First-principles data

r2SCAN+U predicts that CaCu3V4O12 (space group R-3, No. 148) has a calculated bandgap energy of 0.00 eV.

r2SCAN+rVV10 gives NaPrSnSe3 (space group Imm2, No. 44) a bulk elastic modulus of 45 GPa.

r2SCAN gives CoRu3Sb9Te3 (space group R-3, No. 148) a max. principal κL (300 K, BTE, r2SCAN) of 10.52 W/(m K) and a proportion of κ_lat remaining with grain-boundary scattering in 50 nm grains at room temperature (r²SCAN meta-GGA) of 29 %.

r2SCAN gives Ti3Nb2C3N2 (space group P-3m1, No. 164) an average volume per atom of 10.3 Å^3/atom.

r2SCAN predicts that V3AlC2 (space group P63/mmc) has a r2SCAN λ⟨ω²⟩ with spin-orbit correction where applied of 735 meV² and an ω_log (r2SCAN, with any SOC correction) of 41.6 meV.

r2SCAN gives α-NaVO2 a largest local moment of 1.46 μB, a saturation magnetisation μ_0M_s of 0.00 T and an energy by which FM order is favored over the best competing order of -50 meV per magnetic atom. Experimentally, NaVO2 (C2/m) has an ordered moment of 0.98 μB (powder, for V).

a symmetry test for piezoelectricity predicts that Cs3Nb2SbO6F6 (space group P2/c, No. 13) has a max. k_t² of 0.0 %, a piezoelectric charge coefficient d33 along the direction of its maximum of 0.0 pC/N, an absolute value of the piezoelectric charge constant d33 along the c axis of 0.0 pC/N, a maximum longitudinal piezoelectric constant e33 of 0.00 C/m2, a maximum e31,f of 0.00 C/m2 and a highest longitudinal piezoelectric g constant of 0.0 mV m/N.

HSE06, on the structure from r2SCAN+rVV10 gives MgIrSbS3 (space group P2_1, No. 4) an ε∞ (HSE06) of 10.12.

optB86b-vdW gives GaSe (space group P-6m2, No. 187) a formation energy of -0.56 eV atom⁻¹. As measured, GaSe (P-6m2) has a formation enthalpy of -159 kJ/mol (298 K).

strained cells' levels (r2SCAN, without spin-orbit coupling) gives SbSiTe3 (space group R-3, No. 148) (temperature: 600, bands: hse06, carriers: electrons, doping: 19) an electron DP constant of 4.6 eV.

r2SCAN gives AlSiCN (space group P3m1, No. 156) (temperature: 300, grain: 20) a phonon thermal conductivity along the c axis at room temperature from r2SCAN Boltzmann transport calculations of 234.64 W/(m K).

r2SCAN predicts that LiAgB2S4 (space group I-4) has a calculated Eg^dir of 2.84 eV and a calculated band gap in the presence of spin-orbit coupling of 2.34 eV.

r2SCAN gives ZrAl3C3 (space group P6_3/mmc, No. 194) a minimum plasma energy over polarizations of 0.94 eV, a ratio of the second-largest to the largest principal plasma energy of 1, a solar absorptance of a flat surface of 57 %, a T_vis (daylight, 200 nm thick film) of 4 %, a −ε′/ε″ (555 nm) of 0.00 and a R at 555 nm of 26 %.

r2SCAN gives SrDy2O4 (space group Pnma) a formation energy of -3.65 eV atom⁻¹.

r2SCAN+U gives Ni2PdO4 (space group Cmmm, No. 65) a shear modulus of 73 GPa and a Young's modulus of 188 GPa.

linear response in PBEsol predicts that ZrB12 (space group Fm-3m, No. 225) has an electron-phonon coupling constant λ of 0.57.

r2SCAN+rVV10 gives CsBaBi2O6 (space group Fm-3m, No. 225) a bulk elastic modulus of 124 GPa.

HSE06 gives MgGa2SnN4 (space group I-42m) a calculated Eg^dir of 2.40 eV and a calculated band gap in the presence of spin-orbit coupling of 2.40 eV.

r2SCAN predicts that AgAlTeSe (space group I2_12_12_1, No. 24) has a r2SCAN electronic dielectric constant of 6.89.

r2SCAN+rVV10 gives wurtzite HgS a formation energy of -0.20 eV atom⁻¹. In experiments on HgS (α, P3121), the formation enthalpy is -58 kJ/mol, or -0.301 eV/atom.

HSE06 predicts that LiYTi2O6 (space group Pmc2_1, No. 26) has a calculated Eg^dir of 5.02 eV.

r2SCAN gives Sc2Zr2GeO6(BO3)2 (space group C2, No. 5) a crystal density of 4.56 g/cm^3, a ΔE vs. competing phases of 84 meV per atom and a cohesion energy of 6.79 eV atom⁻¹.

PBEsol predicts that Ir2GaGe (space group Pmn2_1, No. 31) has a shear modulus of 47 GPa and a Young's modulus of 128 GPa.

r2SCAN predicts that In3O (space group P-3m1, No. 164) has a magnetic moment of 0.00 μB/atom.